Simulation summary

Cl₆CoRb₂V (Pnnm) by DFT-r2SCAN => density 3.25 g/cm³, energy above competing phases -27 meV/atom, cohesive energy 3.66 eV/atom
BaLaCu4O8 (Pmmm) by DFT-r2SCAN (remark: the magnetic order is undecided) => net magnetic moment 0.07 μB per atom
PbS₂Sn (Cm) by DFT-HSE06 => computed least direct gap 1.47 eV
CrCsF₆Fe (Imma) by r2SCAN+U => density 4.15 g/cm³, energy above competing phases -29 meV/atom
Mg6O5(OH)2 (R-3m) by r2SCAN+rVV10 => density 3.31 g/cm³, energy above competing phases 11 meV/atom, cohesive energy 5.01 eV/atom
LuNiGe2 (Cmcm) by DFT-r2SCAN => shear modulus 34.6 GPa, Young's modulus 94 GPa
GaMoNb₅Rh (Pmm2) by DFT-PBE => formation energy -0.22 eV per atom
silver hexathiohypodiphosphate (Ag₂PS₃) (C2/m) by DFT-HSE06 => computed band gap 2.56 eV
rhenium oxytrichloride (ReOCl₃) (C2/m) by r2SCAN+rVV10 => density 4.80 g/cm³, energy above competing phases -22 meV/atom, cohesive energy 4.10 eV/atom, states at Fermi level 0.10 per eV per atom
orthorhombic Nb₂Ni₄O₉ (Pbcn) by a Pourbaix diagram (r2SCAN+U, with tabulated energies of ions and oxides) => largest share of its atoms other than O and H that dissolve or leave as gas at pH 14 from 0.6 to 1.5 V 100 %, volume of the solids with oxygen that it turns into where it is least stable at pH 14 from 0.6 to 1.5 V, over its own 0.8, largest driving force to decompose in water at pH 14 from 0.6 to 1.5 V 0.13 eV per atom
HMnO₄Sn (Cc) by r2SCAN+rVV10 => largest atomic moment 3.21 μB, magnetisation 0.00 T, lead of parallel spins over the best other order -12.2 meV per magnetic atom
AuBaPb (P-62m) by DFT-PBE => net magnetic moment 0.00 μB per atom